hexagonal CsNiF3: calculated and measured properties

### Lattice constant c
| source | value | notes |
|---|---|---|
| lab | 5.225 Å | 2L perovskite, BaNiO3 type |
| lab | 5.22 Å | - |
| DFT (PBEsol) | 5.202 Å | calculated |
| PBE+U | 5.285 Å | calculated |

### Curie-Weiss temperature
| source | value | notes |
|---|---|---|
| lab | 8 K | hexagonal BaNiO3 type |
| lab | 22 K | 2H, Curie-Weiss fit, 70-300 K |
| lab | 17 K | fit 46-300 K with Van Vleck term, isotropic, Curie-Faraday susceptibility |
| r²SCAN+U | 23 K | calculated |

### Lattice constant a
| source | value | notes |
|---|---|---|
| lab | 6.23 Å | BaNiO3 type |
| lab | 6.236 Å | 2L perovskite, BaNiO3 type |
| lab | 6.21 Å | - |
| DFT (PBEsol) | 6.159 Å | calculated |
| PBE+U | 6.337 Å | calculated |

### Volume
| source | value | notes |
|---|---|---|
| lab | 17.60 Å³/atom | diffraction |
| r²SCAN+U+rVV10 | 16.97 Å³/atom | calculated |
| PBE+U | 18.38 Å³/atom | calculated |
| r²SCAN+rVV10 | 16.89 Å³/atom | calculated |
| r2SCAN meta-GGA | 17.5 Å³/atom | calculated |
| r²SCAN+U | 17.59 Å³/atom | calculated |
| DFT (PBE) | 18.7 Å³/atom | calculated |